How well do first-principles methods describe K3P11 (Pbcn)?

### Volume
| source | value | notes |
|---|---|---|
| expt. | 26.83 Å³/atom | diffraction |
| DFT-HSE06 | 28.64 Å³/atom | calculated |
| r2SCAN+rVV10 | 26.53 Å³/atom | calculated |